First-principles data

Q: What does CHGNet 0.3.0 (machine-learned potential) give for Li2TaNbO6 [R3]?
A: The cell volume per atom is 12 A^3/atom.

Q: What does DFT (PBEsol) give for ScTaGa2As2 [F222]?
A: The cell volume per atom is 17 A^3/atom.

Q: What does SevenNet-l3i5+D3(BJ) (machine-learned potential) give for Ga2AlN3 [No. 36]?
A: The cell volume per atom is 11 A^3/atom.

Task: estimate the DFT-LDA result for PtSSe [No. 11].
Answer: cell volume per atom 18 A^3/atom

Q: What does SevenNet-0 (machine-learned potential) give for CuLiS [No. 194]?
A: The cell volume per atom is 15 A^3/atom.

Q: What does PBE+D3 give for Si2GeO6 [C222]?
A: The cell volume per atom is 15 A^3/atom.

Task: estimate the DFT (PBE) result for ordered Ta0.5Nb0.5 [No. 221].
Answer: cell volume per atom 18 A^3/atom

As measured, NaCl (Fm-3m) has a volume of 22.19 Å³/atom (diffraction).
Task: estimate the optB88-vdW result for rock-salt NaCl.
Answer: cell volume per atom 22 A^3/atom